Computed values

GaSiSe [R3̄m] (temperature: 600 K) was studied in r2SCAN+rVV10, where its median MFP of heat-carrying phonons equals 81 nm, its median group velocity vg of the heat carriers equals 2.5 km/s and its median phonon lifetime (heat-carrying modes) equals 31 ps.

Within r2SCAN+rVV10, spinel Cr₂CuTe₄ (remark: without LO-TO splitting) is found to have a highest-frequency Γ mode without LO–TO splitting of 247 cm^-1.

Within r2SCAN+rVV10, HgIBr [Cmc2₁] is found to have an upper limit of the phonon spectrum of 225 cm^-1, a highest zone-centre LO frequency of 225 cm^-1, a mean phonon frequency of 78 cm^-1, a Debye temp. (from avg. phonon frequency) of 151 K, a largest gap in the vibrational density of states (VDOS) of 58 cm^-1 and a zero-point vibrational energy (ZPVE) of 14.6 meV atom⁻¹.

When SnSb2Te4 (R-3m) is measured, the highest zone-centre phonon is 160.9 cm⁻¹ (Raman scattering). SnSb₂Te₄ [R3̄m] was studied in r2SCAN+rVV10 (remark: without LO-TO splitting), where its highest-frequency Γ mode without LO–TO splitting equals 166 cm^-1.

Within r²SCAN, Nb₂F₅ [Im3̄m] is found to have an average frequency weighted by the Nb partial VDOS of 254 cm^-1 and an average frequency weighted by the F partial VDOS of 315 cm^-1.

N-type carriers in HgCs₂Se₂ [Pbam] was studied in HSE06 with spin–orbit coupling, where its thermoelectric power at 900 K and a carrier density of 1e+18 cm⁻³ equals -599 μV K⁻¹, its thermoelectric power at 900 K and a carrier density of 1e+19 cm⁻³ equals -403 μV K⁻¹, its thermoelectric power at 900 K and a carrier density of 1e+20 cm⁻³ equals -224 μV K⁻¹ and its thermoelectric power at 900 K and a carrier density of 1e+21 cm⁻³ equals -103 μV K⁻¹.

parkerite-type Bi₂Pd₃Se₂ was studied in HSE06 with spin–orbit coupling, where its intrinsic thermopower along the third most conductive direction at room temperature equals -2 μV K⁻¹, its intrinsic thermopower along the third most conductive direction at 600 K equals -2 μV K⁻¹ and its intrinsic thermopower along the third most conductive direction at 900 K equals -1 μV K⁻¹.

CuGaTeS [Cc] was studied in r²SCAN, where its k²_max (thickness-shear mode) equals 0.2 %, its maximum effective transverse piezoelectric coefficient e31,f equals 0.12 C/m² and its highest figure of merit for piezoelectric energy harvesting equals 0.1 GPa.

Within r²SCAN, MgIn2S4 [Fd-3m] (at 600 K) is found to have a frequency at 50% cumulative lattice thermal conductivity for 100 nm grains of 50 cm^-1 and a frequency at 90% cumulative lattice thermal conductivity for 100 nm grains of 157 cm^-1.

Valence-band holes in AlLaBaO₄ [P2₁2₁2₁] was studied in r2SCAN with spin–orbit coupling, where its thermoelectric power at room temperature and a carrier density of 1e+18 cm⁻³ equals 751 μV K⁻¹, its thermoelectric power at room temperature and a carrier density of 1e+19 cm⁻³ equals 553 μV K⁻¹, its thermoelectric power at room temperature and a carrier density of 1e+20 cm⁻³ equals 355 μV K⁻¹ and its thermoelectric power at room temperature and a carrier density of 1e+21 cm⁻³ equals 159 μV K⁻¹.

BiRb₃O₃ [P2₁3] was studied in r²SCAN, where its elastic modulus c11 equals 28.7 GPa, its elastic modulus c12 equals 14.8 GPa and its elastic modulus c44 equals 10.0 GPa.

Within r²SCAN, In₂Li₂GeS₆ [Cc] (remark: signs depend on the cell's orientation) is found to have a piezoelectric stress coefficient e31 of 0.07 C/m², a piezoelectric stress coefficient e32 of 0.06 C/m², a piezoelectric stress coefficient e33 of -0.24 C/m² and a piezoelectric stress coefficient e35 of -0.04 C/m².